Calculated properties

Compound, Space group, Case, Method, Remark, Calculated band gap [eV], expt.
GeC, P42/mnm, -, hybrid DFT (HSE06), -, 3.02, -
SnHfSi2O8, "Cmmm, #65", -, sX-LDA, -, 4.55, -
MnF2Cl2, "P2/c, #13", under an applied pressure of 4.5 GPa, hybrid DFT (HSE06), -, 1.83, -
AlB6N4P3, "R3m, #160", "ε_biax = +3% in the (0001) plane, all other strains zero", hybrid DFT (HSE06), -, 0.88, -
ZrCoZn, "Cmcm, #63", -1.6% strain applied along the [001] axis, DFT (LDA), -, 0.00, -
Ba2MgF6, "I4/mmm, #139", -, mBJ, -, 8.65, -
Hf2N2S, "P-3m1, #164", under an applied pressure of 8 GPa, hybrid DFT (HSE06), -, 1.83, -
SrCaAu2Zn, Imm2, +1% uniaxial strain along [001], hybrid DFT (HSE06), -, 0.00, -
CsAuCdTe2, "Cmme, #67", -, hybrid DFT (HSE06), -, 2.56, -
VSeBr, "P21/m, #11", under an applied pressure of 2 GPa, HSE06+D3, "doubtful: the k-points may have missed a band edge, or a crossing of bands", 1.15, -
Sn2PtS3Se3, Cm, -, DD-RSH-CAM, -, 1.73, -
Ca3N2, "P-3m1, #164", -, hybrid DFT (HSE06), -, 2.83, "Ca3N2 (α, anti-bixbyite, Ia-3): band gap 1.55 eV"
Ga7PSb6, I-4m2, -, hybrid DFT (HSE06), -, 0.72, -
Be2Zn3Se5, "R3m, #160", -, hybrid DFT (HSE06), -, 2.98, -
Ag2PbI4, "C2/m, #12", -, DD-RSH-CAM, -, 3.68, -
Pt4Pd3Al, I4/mmm, -, WC, -, 0.00, -
MgTe, "R3m, #160", -, PBEsol+D3(BJ), -, 2.71, MgTe (F-43m): band gap 3.5 eV (quoted in the Experimental column of Table 1)
CsAu2RhCl6, R-3, -, hybrid DFT (HSE06), -, 2.72, -
RaCaPd2O6, "P3m1, #156", -, hybrid DFT (HSE06), -, 3.27, -
LiAlSi, F-43m, -, B3LYP, -, 1.51, -
TeSeO6, "R-3, #148", "+2.4% uniaxial deformation along [0001], cell otherwise fixed", evGW0@r²SCAN, -, 2.63, -
Ta2MoB4, "Immm, #71", -, HISS, -, 0.00, -
CsRbMg2Sb2, P4mm, -, hybrid DFT (HSE06), -, 1.49, -
V2Se5, "C2/c, #15", -, DFT (LDA), -, 0.00, -
V6WSn, "Pm-3, #200", -, WC, -, 0.00, -
NbIrCo2, "P4/mmm, #123", biaxially strained by +0.8% in the (110) plane, HSEsol, -, 0.00, -
PbGeSnSSe2, Amm2, -, HLE17, -, 0.47, -
La2Te2S, "R-3m, #166", -, r²SCAN+D3(BJ), -, 1.34, -
Sc2BiTe, "C2/m, #12", -, hybrid DFT (HSE06), -, 0.00, -
Sc4S4TeSe, Imm2, -, r²SCAN+D3(BJ), -, 1.96, -
In3Ga2N4As, "R3m, #160", +0.75% strain applied along the [0001] axis, hybrid DFT (HSE06), -, 0.00, -
Sc5N4, "R-3m, #166", -, rev-vdW-DF2, -, 0.00, -